trigonal HfTi2N3 in P-3m1 was studied in GGA-PBEsol, where its ΔEf equals -1.93 eV atom⁻¹. Mg2Hg3SeTe4 in R3m was studied in PET-OMAD-S+D3(BJ) (machine-learned potential), where its atomic volume equals 31.6 Å³ per atom. monoclinic Ba2TeO5 in C2/c was studied in GGA-PBE, where its CBM effective mass equals 0.53 m0. orthorhombic nickel monosilicide in Pmmn (at 12 GPa) was studied in GGA-PBE, where its a-axis lattice constant equals 2.905 Å, its lattice parameter b equals 3.250 Å, its unit-cell parameter c equals 4.655 Å, its ρ equals 6.557 g/cm3, its average nearest-neighbor distance ⟨dNN⟩ equals 2.327 Å and its smallest first-neighbour distance of nickel equals 2.327 Å. In the lab, NiSi (Pmmn) shows a = 3.027 Å (powder XRD, on the paper's own axes). In the lab, NiSi (Pnma) at ambient pressure shows a density of 5.99 g/cm³. Within DFT-LDA, monoclinic HfZr2TaSe8 in P2/m (-3.6% uniaxial strain along [001]) is found to have a calculated Eg of 0.00 eV. TaWS2Se2 in P3m1 (-4.5% biaxial strain in the (0001) plane) was studied in PBE+D3(BJ), where its perpendicular strain ε⊥ along the (0001) normal equals 1.406 %. hexagonal La2HfN2S2 in P-6m2 was studied in GGA-PBE, where its atomic volume equals 20.4 Å³ per atom. Within DFT-LDA, hexagonal silicon carbide in P63/mmc is found to have a calculated lowest direct bandgap of 0.871 eV. In the lab, SiC (3C, F-43m) shows a smallest direct gap of 6.0 eV (298 K).